Simulation summary

PBEsol gives In [I4/mmm] an average DOS within approximately ±0.2 eV of the Fermi level of 0.432 states/eV per atom, a mean magnitude of the group velocity on the Fermi surface of 15.31 10⁵ m/s, an isotropically averaged Drude plasma energy of 10.59 eV, an intraband plasma frequency ωp (E ∥ ab) of 10.46 eV, a free-carrier plasma energy in the c direction of 10.83 eV and a product of resistivity and electron mean free path, averaged over directions of 7.146 10⁻¹⁶ Ω m². As measured, In (I4/mmm) has a plasma energy of 10.9 eV (unrestricted Drude plus two-Lorentz fit).
HSE06 predicts that BaZnGa2Al [I-4m2] (+1% axial strain in the [001] direction) has an average DOS within approximately ±0.2 eV of the Fermi level of 0.269 states/eV per atom, an energy difference ΔE with respect to the unstrained lattice of 0.541 meV/atom and a uniaxial stress (+ tensile, − compressive) of 0.683 GPa.
PBEsol gives MoN [P63/mmc] (+0.5% uniaxial strain along [0001]) an average DOS within approximately ±0.2 eV of the Fermi level of 0.376 states/eV per atom, an energy difference ΔE with respect to the unstrained lattice of 0.513 meV/atom and a uniaxial stress (+ tensile, − compressive) of 3.479 GPa.
HSE06 predicts that TlIrTe2 [P-3m1] has an average DOS within approximately ±0.2 eV of the Fermi level of 0.138 states/eV per atom, an isotropic shear modulus μ (Hill approximation) of 26.74 GPa, a Hill-averaged Young's modulus of 69.04 GPa, a single-crystal elastic constant C11 of 114.5 GPa, a single-crystal elastic constant C12 of 45.80 GPa and a single-crystal elastic constant C13 of 31.67 GPa.
LDA (VWN) gives Ni3PtAl4 [Pmmm] (in the unit cell of Ru3PtAl4) an average DOS within approximately ±0.2 eV of the Fermi level of 0.394 states/eV per atom.
SCAN gives SrRuP [P4/nmm] (-2.4% biaxial strain in the (001) plane, other dimensions held) an average DOS within approximately ±0.2 eV of the Fermi level of 0.510 states/eV per atom.
TPSS predicts that AgMnO2 [C2/m] (biaxially strained by +2% in the (100) plane, cell otherwise fixed) (remark: not the ground state) has an average DOS within approximately ±0.2 eV of the Fermi level of 0.062 states/eV per atom, a degree of spin polarisation around EF of 77.79 % and a largest atomic spin magnetic moment of 3.625 μ_B.
r2SCAN predicts that WMo2Pt [Ama2] (on the lattice of TiMo2Pt) has an average DOS within approximately ±0.2 eV of the Fermi level of 0.899 states/eV per atom.
r2SCAN-L gives VPt3Zn2 [P4/mmm] an average DOS within approximately ±0.2 eV of the Fermi level of 0.546 states/eV per atom.
HSE06+D3(BJ) gives VPtSSe3 [Pm] an average DOS within approximately ±0.2 eV of the Fermi level of 0.043 states/eV per atom, a degree of spin polarisation around EF of 22.28 % and a largest atomic spin magnetic moment of 1.197 μ_B.
LDA predicts that IrAl5 [Pmmm] has an average DOS within approximately ±0.2 eV of the Fermi level of 0.367 states/eV per atom.
revTPSS gives HfRhPt [P63/mmc] an average DOS within approximately ±0.2 eV of the Fermi level of 0.594 states/eV per atom.
TASK gives BaMgAlSn2 [I-4m2] (+1.5% shear strain between [001] and [100]) an average DOS within approximately ±0.2 eV of the Fermi level of 0.348 states/eV per atom.
HSE06 predicts that YTaAl [P4/nmm] has an average DOS within approximately ±0.2 eV of the Fermi level of 0.408 states/eV per atom.
LDA predicts that CaLaNi2Si4 [Amm2] (biaxially strained by +3% in the (100) plane, cell otherwise fixed) has an average DOS within approximately ±0.2 eV of the Fermi level of 0.449 states/eV per atom.
r2SCAN+D3(BJ) gives NbCdI4 [C2/m] an average DOS within approximately ±0.2 eV of the Fermi level of 0.758 states/eV per atom.
LDA predicts that Sn2AsSe [R-3m] (in the unit cell of Sn2AsTe) has an average DOS within approximately ±0.2 eV of the Fermi level of 0.604 states/eV per atom.
LAK gives ZrW2Mo5 [I4/mmm] (in the unit cell of TaW2Mo5) an average DOS within approximately ±0.2 eV of the Fermi level of 0.485 states/eV per atom.
SOGGA gives SnPb3C2Ge2 [Pmm2] an average DOS within approximately ±0.2 eV of the Fermi level of 0.275 states/eV per atom.
r2SCAN+SOC predicts that LaTi3 [P-6m2] has an average DOS within approximately ±0.2 eV of the Fermi level of 1.096 states/eV per atom.
r2SCAN gives cubic perovskite BaMoO3 [Pm-3m] (-1% axial strain in the [111] direction) an average DOS within approximately ±0.2 eV of the Fermi level of 0.379 states/eV per atom, an energy difference ΔE with respect to the unstrained lattice of 1.000 meV/atom and a uniaxial stress (+ tensile, − compressive) of -2.451 GPa.
r2SCAN+D3(BJ) gives PtNiSe4 [C2/m] an average DOS within approximately ±0.2 eV of the Fermi level of 0.364 states/eV per atom.
AM05 predicts that BaCuSnGe2 [I4mm] has an average DOS within approximately ±0.2 eV of the Fermi level of 0.272 states/eV per atom.
PBEsol gives BaPtGa [P-6m2] an average DOS within approximately ±0.2 eV of the Fermi level of 0.721 states/eV per atom, a mean magnitude of the group velocity on the Fermi surface of 4.459 10⁵ m/s, an isotropic shear modulus μ (Hill approximation) of 11.86 GPa, a Hill-averaged Young's modulus of 33.43 GPa, a single-crystal elastic constant C11 of 100.5 GPa and a single-crystal elastic constant C12 of 85.42 GPa.
MS1 gives GaAl2N2Sb [I-4m2] (in the unit cell of GaAl2N2As) an average DOS within approximately ±0.2 eV of the Fermi level of 0.250 states/eV per atom.
PBEsol predicts that Cd2SSe [I41/amd] (2 GPa) has an average DOS within approximately ±0.2 eV of the Fermi level of 0.222 states/eV per atom.
HSE06 gives LaPdGe2Si [I4mm] an average DOS within approximately ±0.2 eV of the Fermi level of 0.216 states/eV per atom, an isotropic shear modulus μ (Hill approximation) of 40.87 GPa, a Hill-averaged Young's modulus of 108.4 GPa, a single-crystal elastic constant C11 of 137.9 GPa, a single-crystal elastic constant C12 of 99.29 GPa and a single-crystal elastic constant C13 of 77.79 GPa.
HSE06 predicts that Sr6AgN [C2/m] has an average DOS within approximately ±0.2 eV of the Fermi level of 0.662 states/eV per atom, an isotropic shear modulus μ (Hill approximation) of 8.91 GPa, a Hill-averaged Young's modulus of 22.86 GPa, a Poisson's ratio (Hill) of 0.282, a longitudinal sound speed in the polycrystalline material of 2.986 km s⁻¹ and a transverse acoustic velocity vT in polycrystalline form of 1.644 km s⁻¹.
OFR2 predicts that CoAu3 [R-3m] has an average DOS within approximately ±0.2 eV of the Fermi level of 0.578 states/eV per atom, a mean magnitude of the group velocity on the Fermi surface of 5.252 10⁵ m/s, a degree of spin polarisation around EF of -51.22 % and a largest atomic spin magnetic moment of 1.979 μ_B.
r2SCAN gives W2RuNi [Pmm2] an average DOS within approximately ±0.2 eV of the Fermi level of 0.873 states/eV per atom and a mean magnitude of the group velocity on the Fermi surface of 3.631 10⁵ m/s.
r2SCAN+rVV10 predicts that ZrNi4Sn [F-43m] has an average DOS within approximately ±0.2 eV of the Fermi level of 0.914 states/eV per atom.
r2SCAN+rVV10 predicts that HfSi2 (hafnium disilicide) [P6222] has an average DOS within approximately ±0.2 eV of the Fermi level of 0.314 states/eV per atom.